CuPt-ordered InGaP2 (R3m), +1.5% (0001) biaxial strain
functional: mBJ
hole eff. mass (directional harmonic avg.): 0.256 m_0

cubic GeSnO3 (Pm-3m), with the lattice vectors of GeTiO3
functional: vdW-DF-cx
Poisson's ratio (Hill): 0.340
longitudinal sound speed in the polycrystalline material: 7.826 km s⁻¹
polycrystalline transverse sound velocity: 3.851 km s⁻¹
Debye temperature from elastic constants: 571.8 K

monoclinic Sn2S3Se (Cm)
functional: HSE06@PBE
calculated band-gap energy: 1.70 eV

tetragonal KMnSb (P4/nmm)
functional: DFT (PBEsol)
net magnetization: 0.00 μ_B/atom

orthorhombic In2Ga2P3Sb (Amm2), sheared by +3% between the [001] and [010] axes
functional: DFT-LDA
energy relative to the unstrained structure: 3.050 meV atom⁻¹
τ: 1.346 GPa

rhombohedral Nb3Mo3CuAl (R3)
functional: MACE-MPA-0 (machine-learned potential)
mean atomic volume: 16.1 Å³/atom

PbSnAs2 (R3m)
functional: DFT (PBE)
E_form: 0.10 eV per atom

trigonal Ag2LiCl2Br (P3m1), +3% (0001) biaxial strain
functional: DFT (PBE)
calculated Eg^dir: 1.794 eV

GeSe, atomically thin sheet, strained +1% along both in-plane axes
functional: HSEsol
calculated band-gap energy: 1.32 eV

marcasite-type RuAs2 (Pnnm)
functional: DFT (PBE)
polycrystalline shear modulus in the Voigt-Reuss-Hill approximation: 105.8 GPa
E_VRH: 257.3 GPa
Poisson's ratio (Hill): 0.216
longitudinal sound speed in the polycrystalline material: 6.019 km s⁻¹
polycrystalline transverse sound velocity: 3.623 km s⁻¹

trigonal Zn2SeTe (P3m1)
functional: DFT (PBE)
lowest Γ-point phonon frequency excluding acoustic modes (imaginary reported as negative): 45.14 cm^-1

GaTe, sheet
functional: DFT (PBEsol)
remark: without LO-TO splitting
top zone-centre optical mode: 288 cm^-1

tetragonal HfZrO4 (P-4m2)
functional: vdW-DF-cx
mean atomic volume: 11.0 Å³/atom

SnI2, atomically thin sheet, with the lattice vectors of PbI2
functional: DFT (PBE)
remark: without LO-TO splitting
top zone-centre optical mode: 133 cm^-1

tetragonal MgZnO2 (P-4m2), -3% (001) biaxial strain
functional: DFT-LDA
remark: without LO-TO splitting
top zone-centre optical mode: 573 cm^-1

rhombohedral ZnCdSn2O6 (R3)
functional: DFT (PBE)
calculated band-gap energy: 1.30 eV

monoclinic Mo2O3S3 (C2/m)
functional: r2SCAN meta-GGA
remark: doubtful: the average over energy may be far from the value at the Fermi level itself, and can even change the other way
average DOS within approximately ±0.2 eV of the Fermi level: 0.318 states/eV per atom

orthorhombic GeWO5 (Pmma), under uniaxial strain of +1.5% in the [100] direction
functional: DFT-LDA
energy relative to the unstrained structure: 2.210 meV atom⁻¹
longitudinal stress in uniaxial tension (+) or compression (−): 4.353 GPa

rhombohedral BaAl2ZrO6 (R32)
functional: MACE-MPA-0+D3(BJ) (machine-learned potential)
E_form: -3.08 eV per atom

rock-salt ScSb (Fm-3m)
functional: r2SCAN meta-GGA
mean atomic volume: 25.4 Å³/atom
measured: volume = 24.87 Å³/atom (diffraction)

orthorhombic Ag6GaSn (Pmm2), biaxially strained by +3% in the (001) plane, cell otherwise fixed
functional: PET-MAD-S 1.6 (machine-learned potential)
energy relative to the unstrained structure: 15.42 meV atom⁻¹
⟨σ∥⟩ (tension positive): 4.240 GPa

ZrIrCo5Ge6 (Cmm2)
functional: DFT (PBE)
average DOS within approximately ±0.4 eV of the Fermi level: 0.669 states/eV per atom

zinc blende SiSn, under uniaxial strain of +1% in the [111] direction
functional: rSCAN
calculated Eg^dir: 0.856 eV

Zr5Al2C3 (R-3m), +1% biaxial strain in the (0001) plane
functional: DFT (PBEsol)
average DOS within approximately ±0.2 eV of the Fermi level: 0.285 states/eV per atom
energy relative to the unstrained structure: 3.385 meV atom⁻¹
⟨σ∥⟩ (tension positive): 3.280 GPa

trigonal In3GaSe3S (P3m1), -2% (0001) biaxial strain
functional: r2SCAN+D3(BJ)
relative change in the (0001) interplanar spacing: 1.219 %

orthorhombic SnSi2O6 (C222)
functional: DFT-LDA
calculated Eg^dir: 3.321 eV

monoclinic Nb2AsP (Cm), under uniaxial strain of -0.8% in the [100] direction
functional: PET-OMAD-S (machine-learned potential)
mean atomic volume: 16.3 Å³/atom

triclinic In2GaAl3P2N4 (P1), +2.4% (001) biaxial strain
functional: DFT (PBE)
a-axis length: 5.799 Å
b: 6.179 Å
c-axis lattice parameter: 6.050 Å
theoretical density: 4.407 g/cm3
average nearest-neighbor distance ⟨dNN⟩: 2.067 Å
distance from gallium to the closest atom in its first coordination shell: 1.976 Å

rhombohedral GeSb2Se2Te2 (R-3m), +1.5% (0001) biaxial strain
functional: r2SCAN meta-GGA
mean atomic volume: 27.7 Å³/atom

trigonal InGaPSb (P3m1), pressure: 6 GPa
functional: PET-OMAD-S+D3(BJ) (machine-learned potential)
remark: without LO-TO splitting
top zone-centre optical mode: 380 cm^-1

Sc5NiSb9 (P4/n)
functional: DFT (PBE)
mean atomic volume: 23.7 Å³/atom

cuprite (Cu2O)
functional: revPBE
polycrystalline shear modulus in the Voigt-Reuss-Hill approximation: 4.04 GPa
E_VRH: 11.96 GPa
C11: 104.1 GPa
C12: 96.22 GPa
C44: 4.12 GPa
measured: shear modulus = 10.35 GPa (Cu2O type, Hill average from single-crystal elastic constants, ultrasonic pulse), Young's modulus = 30.12 GPa (cuprite), C11 = 116.5 GPa (pulse-echo), C12 = 105 GPa (cuprite, simple cubic, quoted earlier experiment), C44 = 10.9 GPa (4 K, ultrasonic pulse echo)